compound, space group, functional, result, experimental value
beryllium silicate (Be2SiO4), I-4, HSE06, theoretical min. direct gap 8.33 eV; density ρ 3.07 g/cm^3; decomposition energy ΔE_d (compound minus competing phases) 111 meV/atom, "Be2SiO4 (R-3): band gap 8.5 eV (single crystal, 300 K, estimate from VUV reflection and luminescence excitation spectra); Be2SiO4 (phenakite, R-3): density 2.95 g/cm³ (specific gravity)"
CsPt2O3, R-3m, HSE06, theoretical min. direct gap 2.52 eV, -
ordered Rb0.25K0.75Cl, Pm-3m, HSE06, theoretical min. direct gap 6.30 eV; density ρ 2.15 g/cm^3; decomposition energy ΔE_d (compound minus competing phases) 7 meV/atom, "Rb0.25K0.75Cl (alloy, rock salt, Fm-3m): density 2.218 g/cm³ (300 K, X-ray density)"
MgScGaO4, R3m, HSE06, theoretical min. direct gap 5.03 eV, -
reidite-type hafnium orthosilicate, -, HSE06, theoretical min. direct gap 6.90 eV, -
LaBi2O4I, P4mm, HSE06, theoretical min. direct gap 3.36 eV, -
Li5ON, P63/mmc, HSE06, theoretical min. direct gap 3.75 eV, -
lithiated spinel LCO, -, r2SCAN+U, theoretical min. direct gap 2.98 eV, -